{"compound": "monoclinic Ag3BaSb2(110) surface", "space_group": "#12", "system": "8.8-Å-thick slab", "method": "HISS", "calculated band gap [eV]": 0.00}
{"compound": "tetragonal Ge3Mo4V(101) surface", "space_group": "#140", "system": "6.5-Å-thick slab", "method": "HSE", "calculated band gap [eV]": 0.00}
{"compound": "ZrTi2SiO8", "space_group": "Cmmm", "method": "GGA-PBEsol", "calculated band gap [eV]": 1.85}
{"compound": "orthorhombic Co3IrRu(010) surface", "space_group": "#44", "system": "7.1-Å-thick slab", "method": "HSE", "calculated band gap [eV]": 0.00}
{"compound": "orthorhombic BaZnO2 (barium zincate)", "space_group": "#33", "method": "r2SCAN+D3(BJ)", "calculated band gap [eV]": 2.75}
{"compound": "tetragonal ZnBr2 (zinc bromide)", "space_group": "#122", "method": "HSE", "calculated band gap [eV]": 4.68}
{"compound": "cubic BAs", "space_group": "F-43m", "method": "QSGW", "calculated band gap [eV]": 1.80, "measured": "band gap = 1.81 eV (cubic)"}
{"compound": "Mn2GeO4 (manganese orthogermanate)", "system": "(010)-oriented slab, approx. thickness 14 Å, Co instead of the outermost Mn", "method": "HSE", "remark": "doubtful", "calculated band gap [eV]": 1.91}
{"compound": "RuRh4", "space_group": "R-3m", "system": "(10-11) surface, 6.9 Å film", "method": "HSE", "calculated band gap [eV]": 0.00}
{"compound": "rhombohedral MgTe (magnesium telluride)", "space_group": "#166", "method": "HSE06+D3", "calculated band gap [eV]": 2.86, "measured": "MgTe (F-43m): band gap = 3.6 eV"}
{"compound": "monoclinic CSi8Sn(010) surface", "space_group": "#8", "system": "5.6-Å-thick slab", "method": "HSE", "remark": "doubtful: the run may have ended in a false, metastable or unconverged electronic or spin state", "calculated band gap [eV]": 0.00}
{"compound": "tetragonal AsCuIn2S2", "space_group": "#119", "method": "MS0", "calculated band gap [eV]": 0.00}